Calculated properties

r2SCAN gives V2NbCu3 (P4/mmm) an E_f of 0.13 eV atom⁻¹. PBEsol predicts that tetragonal Pt₅FeV₂ (P-4m2) (remark: doubtful) has a volume of 14.0 A^3/atom. PBE0-1/3 gives monoclinic AuAgCl₄ (C2/m) an optical absorption threshold at 10 per micron of 3.302 eV, a R(589 nm) of 12.91 %, a real refractive index (589 nm) of 2.122, an Im(ñ) at 589 nm of 0.000, a real refractive index (193 nm) of 1.828 and an Im(ñ) at 193 nm of 0.893. r2SCAN predicts that rhombohedral Li₃SbS₃ (R-3) (+2% (0001) biaxial strain) has a unit cell dimension a of 7.252 Å and a crystal density of 2.656 g/cm3. PBEsol gives rhombohedral CdPb₃S₂Se₂ (R3m) an E_f of -0.52 eV atom⁻¹. r2SCAN gives orthorhombic MoFeB₂ (Amm2) a magnetic moment per atom of 0.59 μ_B/atom. HSE06 gives trigonal EuZn₂Sb₂ (P-3m1) a calculated band gap E_g of 0.00 eV. Experiment gives it a band gap of 0.45 eV (295 K). r2SCAN gives orthorhombic AlPd₃ (Cmmm) (in the Ni₃Al lattice) a density of states within about 0.2 eV of the Fermi energy of 0.346 states/eV per atom. r2SCAN gives hexagonal Ag₃RuNb₂ (P6₃/mmc) a B_0 of 163 GPa. PBEsol predicts that orthorhombic AgCs₂Cl (Cmcm) (remark: without LO-TO splitting) has a highest phonon wavenumber at q = 0 (without LO–TO splitting) of 136 cm^-1. PBEsol predicts that cubic Ni₈N (Fm-3m) (ε_[001] = +1.5%, uniaxial) has a volume of 10.1 A^3/atom. r2SCAN gives Mg2NiCd (Fm-3m) an elastic constant C44 of 55.61 GPa and a VRH Poisson's ratio of 0.323. PBEsol predicts that monoclinic CdAg₂SiSe₃Te (Cm) (under an applied pressure of 1.5 GPa) (remark: doubtful) has a direction-averaged hole mass m_h (harmonic mean) of 0.161 m_e. r2SCAN predicts that orthorhombic AgRb₂Cl (Cmcm) has a Hill-averaged shear modulus G_H of 6.69 GPa, a Hill Young's modulus E_H of 17.05 GPa, a VRH Poisson's ratio of 0.274, a polycrystalline longitudinal sound velocity of 2.526 km s⁻¹, a transverse wave speed c_T in a polycrystalline solid of 1.410 km s⁻¹ and a θ_D^el of 138.1 K. PBEsol+DMFT gives cubic AlIrVLi (F-43m) (in the LiTaIrAl lattice) a largest paramagnetic-state d-shell local moment at long times of 0.153 μ_B, a max. d-shell μ_inst of 1.944 μ_B and a QP mass enhancement of 1.239. MACE-MPA-0 (machine-learned potential) predicts that tetragonal Pd₂RhFe₅ (I4/mmm) (remark: without LO-TO splitting) has a highest phonon wavenumber at q = 0 (without LO–TO splitting) of 232 cm^-1. WC gives tetragonal AuMgBa (P4/nmm) (remark: doubtful: it relaxed to a cell whose proportions differ from the given one's by over 8%) an E_f of -0.59 eV atom⁻¹. AM05+U gives monoclinic Zn₂GeSn₃O₆ (Cm) a calculated band gap E_g of 0.94 eV. TM gives rhombohedral KHCl₂ (R-3m) (remark: doubtful: it includes the strain energy of another functional's geometry) an E_f of -1.27 eV atom⁻¹. rev-vdW-DF2 gives orthorhombic CuC₂N₃ (Cmcm) (ε_[001] = -1%, uniaxial) (remark: doubtful) a direction-averaged hole mass m_h (harmonic mean) of 1.023 m_e. PBEsol predicts that monoclinic AlGaIn₂O₆ (Cm) (biaxially strained by +1% in the (010) plane, cell otherwise fixed) has a strain energy per atom of 2.055 meV atom⁻¹ and a ⟨σ_∥⟩ (tension positive) of 3.211 GPa. r²SCAN+rVV10 gives Ag2HfBr5I (I4mm) an electron band mass of 0.39 m_e. PBEsol predicts that tetragonal In₂Sc₂Y₃N₇ (I4/mmm) has a volume of 13.0 A^3/atom. r²SCAN+D3(BJ) gives cubic Au (Fm-3m) (ε = +2.4% along [110], all other strain components zero) a density of states within about 0.2 eV of the Fermi energy of 0.271 states/eV per atom and a Fermi velocity averaged over the Fermi surface of 14.23 10⁵ m/s.